Simulation summary

CaFe4(PO4)4 (P-1) was studied in r2SCAN+U, where its field gradient Vzz (Ca) equals 5.37 ×10²¹ V/m², its field gradient's asymmetry (Ca) equals 0.46, its quadrupole coupling size (Ca) equals 5.30 MHz and its highest NQR line (Ca) equals 1.11 MHz.
Cs3Np3ZrSe8 (R-3m) was studied in r2SCAN+rVV10, where its electron mass (in the ab plane) equals 0.39 m_e and its electron mass (along c) equals 1.1 m_e.
Within r2SCAN+rVV10 shifted to the HSE06 gap, C19H13N (P-1) is found to have a refractive index at 589 nm (nearly perpendicular to the ac plane) of 1.84, a refractive index at 589 nm (at 6° from c) of 2.13 and a refractive index at 589 nm (nearly perpendicular to the bc plane) of 2.14.
M-type gadolinium tantalate (C2/c) was studied in DFT-r2SCAN, where its elastic constant (C44) equals 68.0 GPa, its elastic constant (C55) equals 85.7 GPa, its elastic constant (C66) equals 63.8 GPa, its elastic constant (C15) equals 14.8 GPa, its elastic constant (C25) equals -3.1 GPa and its elastic constant (C35) equals -22.6 GPa.
As measured, HgIn2S4 (Fd-3m) has a band gap of 1.67 eV (10 K, optical transmission). Within DFT-HSE06, mercury indium sulfide (Fd-3m) is found to have a computed band gap of 1.42 eV.
Within r2SCAN shifted to the HSE06 gap, CdH2P2O7 (C2/c) is found to have an onset of direct absorption at 1 per μm of 6.94 eV, a computed onset above band gap of 0.43 eV, an onset of direct absorption at 10 per μm of 8.12 eV, a direct absorption at 589 nm of 0.00 per μm and an efficiency of an ideal solar cell 0.5 μm thick by direct absorption of 0.0 %.
Within DFT-r2SCAN, Y2O3 (R-3c) is found to have an electron mass (in the ab plane) of 0.66 m_e and an electron mass (along c) of 0.45 m_e.
NbAu8Al2 (C2/m) was studied in DFT-r2SCAN, where its interband ε2 (0.5 eV) equals 103, its interband ε2 (0.75 eV) equals 75, its interband ε2 (1 eV) equals 48, its interband ε2 (1.25 eV) equals 34, its interband ε2 (1.5 eV) equals 31 and its interband ε2 (2 eV) equals 23.
Np2N (P-3m1) was studied in DFT-r2SCAN, where its computed band gap equals 0.00 eV.
Within r2SCAN+rVV10 shifted to the HSE06 gap, KAlSiS4 (I-4) is found to have an onset of direct absorption at 1 per μm of 5.10 eV, a computed onset above band gap of 0.09 eV, an onset of direct absorption at 10 per μm of 5.28 eV, a direct absorption at 589 nm of 0.00 per μm and an efficiency of an ideal solar cell 0.5 μm thick by direct absorption of 0.0 %.
Within DFT-r2SCAN, Sc2Ni2Cu (P4/mbm) is found to have a mean Bader basin volume (Sc) of 10.8 Å³, a mean Bader basin volume (Ni) of 18.3 Å³ and a mean Bader basin volume (Cu) of 18.6 Å³.
Ge3O4 (P4_2/mbc) was studied in DFT-HSE06, where its computed least direct gap equals 3.21 eV and its computed band gap with spin-orbit coupling equals 3.18 eV.
Within DFT-r2SCAN, Sr2Pd2Sn3 (C2/m) (remark: metallic, and in good metals electrons carry most of the heat) is found to have a bulk over shear modulus of 2.37, a longitudinal sound speed of 3.53 km/s, a transverse sound speed of 1.84 km/s, a mean sound speed of 2.05 km/s, a Debye temperature of 208 K and a minimum lattice thermal conductivity of 0.46 W/(m K).
Sc2Zn6Ge3 (P-62m) was studied in DFT-r2SCAN, where its nearest neighbours (Zn–Ge) equals 2.40 Å and its nearest neighbours (Sc–Ge) equals 2.99 Å.
Within r2SCAN+U, FrMo3O8 (P-3m1) is found to have a volume of 20.5 Å³ per atom.
VMoRhIr (Pmmm) was studied in DFT-r2SCAN, where its states at the Fermi level equals 0.79 per eV per atom.
Within DFT-r2SCAN, Cu4In3Sn (Pmm2) is found to have an interband ε2 (0.5 eV) of 149, an interband ε2 (0.75 eV) of 67, an interband ε2 (1 eV) of 32, an interband ε2 (1.25 eV) of 17, an interband ε2 (1.5 eV) of 16 and an interband ε2 (2 eV) of 22.
Within DFT-r2SCAN, TaRh6In5 (Cmmm) is found to have a bulk modulus of 178 GPa.
MnCo2CuN (P4/mmm) was studied in DFT-r2SCAN, where its unscreened plasma energy of free electrons equals 4.14 eV, its least unscreened plasma energy over polarisations equals 3.08 eV, its lowest plasmon equals 12.80 eV, its sunlight absorbed by an opaque piece equals 48 %, its daylight through a 10 nm film equals 28 % and its width of hyperbolic range equals 0.00 eV.
YNbON2 (Pmc2_1) was studied in DFT-r2SCAN, where its energy above hull equals 59 meV/atom, its cohesive energy equals 6.70 eV/atom and its density equals 6.04 g/cm³.
LaCu9Sn4 (I4/mcm) was studied in DFT-r2SCAN, where its states at the Fermi level per eV per atom of its element (La 5d) equals 0.62, its states at the Fermi level per eV per atom of its element (La 4f) equals 0.095, its states at the Fermi level per eV per atom of its element (Cu 3d) equals 0.066, its states at the Fermi level per eV per atom of its element (Sn 5s) equals 0.049 and its states at the Fermi level per eV per atom of its element (Sn 5p) equals 0.27.
SrY2S4 (Cmcm) was studied in r2SCAN+rVV10, where its bulk modulus equals 69 GPa.
C8H8Cl2N4 (P-1) was studied in r2SCAN+rVV10, where its electron density of states mass equals 4.7 m_e, its effective density of conduction states at 300 K equals 2.6e+20 per cm³, its distance to the next conduction band equals 0.20 eV, its hole mass equals 3.5 m_e, its hole density of states mass equals 3.2 m_e and its effective density of valence states at 300 K equals 1.4e+20 per cm³.
CaTa6Sn6 (P6/mmm) was studied in DFT-r2SCAN, where its mean Bader basin volume (Ca) equals 13.6 Å³, its mean Bader basin volume (Ta) equals 18.3 Å³ and its mean Bader basin volume (Sn) equals 25.8 Å³.
Within DFT-r2SCAN, the 193Ir Mössbauer parameters of LaIrGa4 (Cmcm) is found to have an isomer shift against Ir metal (Ir) of 0.43 mm/s.
C18H28FeN14O2Se2 (P-1) was studied in r2SCAN + spin-orbit coupling, where its valence spin splitting equals 0.00 meV, its valence spin splitting coefficient α equals 0.00 eV Å, its conduction spin splitting equals 0.00 meV and its conduction spin splitting coefficient α equals 0.00 eV Å.
hafnium tin carbide MAX phase was studied in DFT-r2SCAN, where its interband ε2 (0.5 eV) equals 19, its interband ε2 (0.75 eV) equals 24, its interband ε2 (1 eV) equals 22, its interband ε2 (1.25 eV) equals 19, its interband ε2 (1.5 eV) equals 17 and its interband ε2 (2 eV) equals 16.
Within DFT-r2SCAN, PdPt4Cu4 (I4/mmm) is found to have a mean interband ε2 from 800 to 2500 nm of 53.
Within DFT-r2SCAN, LaNiPd2Ga4 (R-3m) is found to have a mean Bader charge (La) of 1.50 e, a mean Bader charge (Ni) of -0.27 e, a mean Bader charge (Pd) of -0.88 e and a mean Bader charge (Ga) of 0.13 e.
Within DFT-r2SCAN, inverse Heusler Fe2NiSi is found to have a unscreened plasma energy of free electrons of 6.25 eV, a plasmonic quality −ε1/ε2 at 633 nm of 0.01, a sunlight absorbed by an opaque piece of 42 %, a daylight through a 10 nm film of 27 % and a mean interband ε2 from 800 to 2500 nm of 13.
Within DFT-r2SCAN, VCrIr6 (P-6m2) is found to have a net moment of 0.00 μB per atom.
Within r2SCAN+rVV10 shifted to the HSE06 gap, Rb2Ag2ZrSe3S (P1) is found to have a refractive index at 589 nm (at 14° from c) of 2.40, a refractive index at 589 nm (at 21° from a) of 2.44 and a refractive index at 589 nm (at 30° from b) of 2.46.